Computed values

InGa6N4As3 (space group R3m) was studied in DFT-PBEsol, where its formation energy equals -0.1 eV/atom.
Within DFT (LDA), Pb4Hg2S5Se (space group P3m1) (remark: doubtful: it includes the strain energy of another functional's geometry) is found to have a formation energy of -0.3 eV/atom.
Within MACE-MPA-0 (machine-learned potential), TiMnCo6 (space group P4/mmm) is found to have a formation energy of -0.1 eV/atom.
Within LAK, Ba2PbMoO6 (space group C2/m) (remark: doubtful: it includes the strain energy of another functional's geometry) is found to have a formation energy of -2.5 eV/atom.
HfRh (space group P4/mmm) was studied in PET-MAD-S 1.6 (machine-learned potential), where its formation energy equals -0.9 eV/atom. In the lab, HfRh (Pm-3m) shows a formation enthalpy of -191.6 kJ/mol (experimental value quoted from Topor and Kleppa).
Ge4STe3 (space group R3m) was studied in MACE-MPA-0 (machine-learned potential), where its formation energy equals -0.1 eV/atom.
Within PET-MAD-S 1.6 (machine-learned potential), CuRuI6 (space group C2/m) (remark: doubtful: it includes the strain energy of another functional's geometry) is found to have a formation energy of -0.3 eV/atom.
Within RPA@PBEsol, Fe3CoN4 (space group P-43m) (remark: doubtful: it includes the strain energy of another functional's geometry) is found to have a formation energy of 0.1 eV/atom.
MoCo3 (space group I4/mmm) was studied in SevenNet-0 (machine-learned potential), where its formation energy equals -0.1 eV/atom. In experiments on MoCo3 (P63/mmc), the formation enthalpy is -21.2 kJ/mol (298 K, solid-electrolyte emf data).
Within TM, NbMo3SSe7 (space group Pm) (remark: doubtful: it includes the strain energy of another functional's geometry) is found to have a formation energy of -0.8 eV/atom.
Cu2ZnSnSeTe3 (space group Ama2) was studied in DFT-r2SCAN, where its formation energy equals -0.3 eV/atom.
Pd2PtCd2O8 (space group C2/m) was studied in DFT-PBEsol, where its formation energy equals -0.7 eV/atom.
In5GaAlSb7 (space group R3m) was studied in MS-B86bl (remark: doubtful: it includes the strain energy of another functional's geometry), where its formation energy equals 0.0 eV/atom.
Within WC, Y2BiC2 (space group I4/mmm) is found to have a formation energy of 0.2 eV/atom.
Ca2LuPt7P3 (space group I-4m2) was studied in r2SCAN+SOC, where its formation energy equals -1.1 eV/atom.
Au3AgIn3Sb2 (space group C222_1) was studied in BLYP (remark: doubtful: it includes the strain energy of another functional's geometry), where its formation energy equals 0.0 eV/atom.
Within optB88-vdW, NbW5Mo2 (space group P4/mmm) (remark: doubtful: it includes the strain energy of another functional's geometry) is found to have a formation energy of 0.0 eV/atom.
Within DFT-r2SCAN, NaAgGa2Se4 (space group I-42m) is found to have a formation energy of -0.7 eV/atom.
Ta4MoSi3C8 (space group P3m1) was studied in DFT-r2SCAN, where its formation energy equals 0.0 eV/atom.
Hf2ReS3Se3 (space group Cm) was studied in MACE-MPA-0 (machine-learned potential) (remark: doubtful: it includes the strain energy of another functional's geometry), where its formation energy equals -0.9 eV/atom.
Within DFT-PBEsol, Ba2Pt6Si (space group C2/m) is found to have a formation energy of -0.6 eV/atom.
P2S2Se (space group Immm) was studied in DFT-PBEsol, where its formation energy equals 0.0 eV/atom.
Cd5Sn3 (space group P4/mmm) was studied in optB88-vdW, where its formation energy equals 0.1 eV/atom.
Sc3Ni4Zn2 (space group C2/m) was studied in DFT-PBEsol, where its formation energy equals -0.4 eV/atom.
Within DFT-HSE06, Ag2AuSb4 (space group C2/m) (remark: doubtful: it includes the strain energy of another functional's geometry) is found to have a formation energy of 0.1 eV/atom.
Ag4In4S6TeSe (space group P1) was studied in optB88-vdW (remark: doubtful: it includes the strain energy of another functional's geometry), where its formation energy equals -0.5 eV/atom.
Within r2SCAN+D3(BJ)-ATM, Au3Ag7 (space group C2/m) is found to have a formation energy of -0.1 eV/atom.
BaNa6P (space group R-3m) was studied in DFT-r2SCAN, where its formation energy equals -0.1 eV/atom.
Within DFT (LDA), HfZr4Zn5 (space group P4/mmm) (remark: doubtful: it includes the strain energy of another functional's geometry) is found to have a formation energy of -0.3 eV/atom.
GaBSbAs (space group Pmm2) was studied in RPA@r2SCAN, where its formation energy equals 0.1 eV/atom.
SrCdGeSe4 (space group Ama2) was studied in PET-OMat-S (machine-learned potential), where its formation energy equals -0.9 eV/atom.
In2Al2SeS3 (space group C2/m) was studied in DFT (LDA) (remark: doubtful: it includes the strain energy of another functional's geometry), where its formation energy equals -0.8 eV/atom.